Within r2SCAN, Na2NiVS4 (P-1) is found to have a magnitude of the V quadrupole coupling constant of 3.86 MHz and a highest pure quadrupole resonance frequency of vanadium of 0.750 MHz.
Within r2SCAN+rVV10, CuMnFeTe3 (P2_1/m) is found to have a magnitude of the Mn quadrupole coupling constant of 12.5 MHz, a highest pure quadrupole resonance frequency of manganese of 3.73 MHz, an EFG Vzz (Fe) of -2.01 ×10²¹ V/m² and a (Vxx − Vyy)/Vzz at the Fe site of 0.71.
Within r2SCAN+U, LuVO3 (Pnma) is found to have a magnitude of the V quadrupole coupling constant of 8.29 MHz and a highest pure quadrupole resonance frequency of vanadium of 1.74 MHz.
SrAuGa2Al (Imm2) was studied in r2SCAN, where its magnitude of the Al quadrupole coupling constant equals 6.43 MHz and its highest pure quadrupole resonance frequency of aluminum equals 1.85 MHz.
CaGa2MoO6 (C2/c) was studied in r2SCAN+U, where its magnitude of the Ga quadrupole coupling constant equals 18.9 MHz, its highest pure quadrupole resonance frequency of gallium equals 10.4 MHz, its EFG Vzz (Mo) equals 16.0 ×10²¹ V/m², its (Vxx − Vyy)/Vzz at the Mo site equals 0.11, its magnitude of the Mo quadrupole coupling constant equals 8.51 MHz and its highest pure quadrupole resonance frequency of molybdenum equals 2.55 MHz.
Ac(CN2)Br (P2_1/m) was studied in r2SCAN, where its magnitude of the Br quadrupole coupling constant equals 53.3 MHz and its highest pure quadrupole resonance frequency of bromine equals 28.9 MHz.
Within r2SCAN, AlB2-type VB2 is found to have a magnitude of the B quadrupole coupling constant of 0.285 MHz and a highest pure quadrupole resonance frequency of boron of 0.142 MHz. Experimentally, it has a quadrupole coupling of 0.4 MHz (for B, for ¹¹B, by nuclear magnetic resonance).
CaAsS3 (P21/c) was studied in r2SCAN, where its magnitude of the As quadrupole coupling constant equals 7.33 MHz and its highest pure quadrupole resonance frequency of arsenic equals 3.73 MHz.